Crystal; Space group; Case; Functional; Remark; Work function Φ [eV]; lab value
Cr2AsSb; Pmn21, orthorhombic; (100) slab, 5.5 Å thick film; PBEsol; -; 4.52; -
D0a Cu3Al; -; (100) slab, 4.2 Å thick film; LDA; -; 4.89; -
CaHfSi2; Amm2; (010) surface, 10.0 Å film; PBEsol; -; 3.18; -
RuCuAl4; R-3m, rhombohedral; (11-20) slab, 4.1 Å thick film; r²SCAN; -; 4.39; -
Ti2CN; P4/mmm, tetragonal; (110) slab, 10.6 Å thick film; PBE; -; 3.40; -
WMo; Imma, orthorhombic; (010) slab, 4.4 Å thick film; r²SCAN; -; 4.51; -
Ru2FeSi; Fm-3m; (110) surface, 8.3 Å film; PBEsol; -; 4.69; -
anti-CdI2-type dititanium monoxide; -; (10-10) slab, 7.7 Å thick film; PBEsol; -; 3.66; -
face-centered cubic gold; -; (111) slab, 21.2 Å thick film; r²SCAN; -; 5.17; work function = 5.26 eV (fcc, single crystal, (111) face)
D022 CrNi3; -; (100) slab, 6.9 Å thick film; PBE; not the ground state; 4.66; -
Zr2Ir; I4/mcm; (101) surface, 4.3 Å film; PBEsol; -; 3.69; -
PdNiGe; P4/nmm, tetragonal; (001) slab, 12.4 Å thick film; PBE; -; 4.35; -
Au3CuSn4; C2/m, monoclinic; (100) slab, 10.8 Å thick film; PBEsol; -; 4.60; -
Ag2CuSn; P21/m, monoclinic; (010) slab, 4.5 Å thick film; PBEsol; -; 4.50; -
HfTiGe2Si2; C2, monoclinic; (100) slab, 8.7 Å thick film; PBEsol; -; 4.14; -
β-molybdenum(IV) telluride; -; freestanding sheet, number of layers: 1; PBE+D3(BJ); -; 4.41; MoTe2 (1T' (monoclinic), P21/m): work function = 4.5 eV (film, UPS)
2H-tantalum disulphide; -; freestanding sheet, 3-layer-thick film; PBE+D3(BJ); -; 5.98; TaS2 (P63/mmc): work function = 5.6 eV
NiCu2; -; (010)-oriented film, approximately 7 Å thick, with Al on the outermost Cu sites; PBEsol; -; 4.69; -
Ba2PtAuAs2; P-6m2; (11-20) surface, 6.6 Å film; vdW-DF-cx; -; 3.15; -
Li4RhH4; I4/m, tetragonal; (001) slab, 8.0 Å thick film; r²SCAN; -; 3.01; -
arsenopyrite (iron arsenide sulfide); -; (010) slab, 8.4 Å thick film; LDA; doubtful; 4.96; -
RhWO2S2; Cmmm, orthorhombic; (010) slab, 12.0 Å thick film; PBEsol; -; 5.58; -
WMoSi4; -; (100)-oriented film, approximately 8 Å in thickness, {001}-oriented with respect to the parent tetragonal axes; PBEsol; -; 4.51; -
TaN; -; (10-10) film, about 8 Å thick, with V for the outermost Ta; r²SCAN; -; 3.19; -